First-principles data

SrClI [F-43m] by MACE-MPA-0 (machine-learned potential) -> volume per atom 37 Å^3/atom
NiAs-type AuSn by GGA-PBEsol -> N(E) within ~0.2 eV of E$_{F}$ 0.318 states/eV per atom, Fermi-surface average of v$_{F}$ 11.39 10⁵ m/s, shear modulus (VRH average) 23.41 GPa, Young's modulus E in the Hill approximation 64.65 GPa, elastic stiffness c11 111.0 GPa, elastic stiffness c12 82.98 GPa; vs expt.: Young's modulus = 87 GPa (δ, bulk specimen, nanoindentation)
AlB$_{3}$N$_{3}$P [Cm], -1% uniaxial strain along [001] by PET-OMat-S (machine-learned potential) -> volume per atom 9 Å^3/atom
Hf2SnGeO8 [Immm], -1.6% biaxial strain in the (001) plane by MACE-MPA-0 (machine-learned potential) -> volume per atom 12 Å^3/atom
manganese(II) oxide (MnO) [I-4m2] by CHGNet 0.3.0 (machine-learned potential) (remark: doubtful) -> volume per atom 14 Å^3/atom; vs expt.: MnO (Fm-3m): volume = 10.99 Å³/atom (diffraction)
WHfTe$_{4}$, 2D sheet by HSE (remark: doubtful: the step to a band edge, which was taken from another method's bands, may not hold here) -> E$_{vac}$ − E$_{CBM}$ 5.3 eV
RhCo [R-3m], at 4 GPa by GGA-PBEsol -> relative volume change -1.687 %
TiPtIr$_{2}$Si$_{4}$ [Pm] by GGA-PBEsol -> density 10.40 g/cc, mean nearest-neighbour distance 2.425 angstrom, a 5.423 angstrom, lattice parameter b 3.565 angstrom, unit-cell edge length c 6.112 angstrom, angle between the a and c axes of the conventional cell 90.41 deg
ThReB$_{4}$ [Cmmm] by r²SCAN -> maximum distance from Re to its first-shell neighbors 2.719 angstrom
cadmium metastannate (CdSnO$_{3}$) [C2/m] by MACE-MPA-0 (machine-learned potential) -> volume per atom 14 Å^3/atom
Ta$_{2}$V$_{2}$CN$_{3}$ [P-6m2] by PET-OMAD-S (machine-learned potential) -> shear modulus (VRH average) 160.5 GPa, Young's modulus E in the Hill approximation 411.5 GPa, elastic stiffness c11 493.5 GPa, elastic stiffness c12 169.6 GPa, elastic stiffness c13 259.4 GPa, elastic stiffness c33 474.6 GPa
SrAl$_{2}$ZrO$_{6}$ [R32] by HSE -> calculated lowest direct bandgap 5.025 eV
CsSrBr3 [Pnma] by HSE06@PBE -> calculated band-gap energy 5.6 eV
ordered Mg$_{0.5}$Zn$_{0.5}$O [P3m1], P3m1 order with 25% unlike pairs by SevenNet-0 (machine-learned potential) -> configurational energy relative to the ordered P3m1 structure containing 38% unlike pairs 2.851 meV per atom
L12 AuAg$_{3}$ by GGA-PBEsol (remark: without LO-TO splitting) -> ω$_{max}$(Γ) 172 cm^-1
MoSSe [P-6m2] by GGA-PBE (remark: doubtful: it includes the strain energy of another functional's geometry) -> formation energy from the elements -0.8 eV per atom
gallium nitride (GaN) by GGA-PBEsol -> volume per atom 12 Å^3/atom; vs expt.: volume = 11.52 Å³/atom (diffraction)
ordered TaMoS$_{2.5}$Se$_{1.5}$ [Pm] by SCAN (remark: doubtful) -> N(E) within ~0.4 eV of E$_{F}$ 0.433 states/eV per atom
γ-TeO2 [P212121], +1% biaxial strain in the (100) plane by GGA-PBE -> effective mass of electrons 0.72 m₀
alpha-Sn [Fd-3m] by r²SCAN -> ν$_{VRH}$ 0.256, Vickers hardness (empirical model) 3.792 GPa, longitudinal sound velocity v$_{l}$ (polycrystalline) 3.705 km/s, polycrystalline transverse sound velocity 2.122 km/s, Debye temperature from elastic wave velocities 213.9 K; vs expt.: Debye temperature = 210 K (gray, calorimetric, low-temperature limit); Sn (I41/amd): Knoop hardness = 7.2 kgf/mm², or 0.0706 GPa (polycrystal, 25 g load), longitudinal speed of sound = 3.32 km/s (293 K, isotropic solid), transverse speed of sound = 1.67 km/s (298 K); Sn (tetragonal, I41/amd): Poisson's ratio = 0.33 (298 K)
V2O5 [Cmmm] by PET-MAD-S 1.6 (machine-learned potential) -> volume per atom 11 Å^3/atom; vs expt.: V2O5 (Pmmn): volume = 12.80 Å³/atom (292 K, diffraction)
lanthanum lutetium oxide (LaLuO$_{3}$) [Pnma] by HSE06@PBE (remark: doubtful: the result may have an error that comes from the set-up or the analysis) -> calculated band-gap energy 7.5 eV; vs expt.: optical gap = 5.6 eV (perovskite)
PdNiSi$_{2}$ [Pmc2$_{1}$] by PET-OMat-S (machine-learned potential) -> volume per atom 14 Å^3/atom
CoNiAl [P3m1], -1.5% biaxial strain in the (10-10) plane by GGA-PBEsol -> volume per atom 11 Å^3/atom